Computed values

crystal; symmetry; case; functional; remark; calculated minimum direct band gap [eV]; lab value
AgCuGa₂Se₄; I4̄2m; -; r2SCAN; doubtful: the gap is so narrow that the bands may be crossed or inverted; 0.143; -
open-framework Si (Si24); Cmcm; +1% (010) biaxial strain; GFN1-xTB (tight binding); -; 0.518; unstrained Si (Cmcm): smallest direct gap 1.51 eV (single crystal, optical absorption)
SrV₂O₆; C2/m; +0.8% (010) biaxial strain; HSE06; -; 4.226; -
In₆GaAs₃Sb₄; Cm; under 4 GPa pressure; HSE06; -; 0.478; -
Mg₂Hg₂Se₃Te; P3m1; -; HSEsol; -; 0.796; -
MgSc2GeO6; R3; -; r2SCAN+D3(BJ)-ATM; -; 5.152; -
Sn3SSe5; P3m1; -; LDA; -; 0.820; Sn3SSe5 (alloy, P-3m1): optical gap 1.41 eV (300 K, piezoreflectance)
KCuS; Cmcm; -; AM05; -; 1.917; -
CdZn₂S₂Se; Imm2; -; HSE06; -; 2.282; -
Na₂CdZnP₂; P6̄m2; -; HSE06; -; 1.050; -
CuYCl₄; I4̄; -; HSE06; -; 4.590; -
HgZn₃S₂Se₂; Pmm2; -; PBE0; -; 2.315; -
SrZnCdF6; P312; -; MN15; -; 8.523; -
Y4Te3S4; C2/m; -; OFR2; -; 1.595; -
LiNbO3-type ZnTiO3; R3c; +0.8% uniaxial strain along [1-100]; HSE06; -; 4.594; unstrained ZnTiO3 (R-3): band gap 3.1 eV
BaIn₂O₄; I4₁/amd; in the BaAu₂O₄ lattice; PBEsol; -; 1.656; unstrained BaIn2O4 (monoclinic, P21/c): band gap 2.8 eV (powder, diffuse reflectance)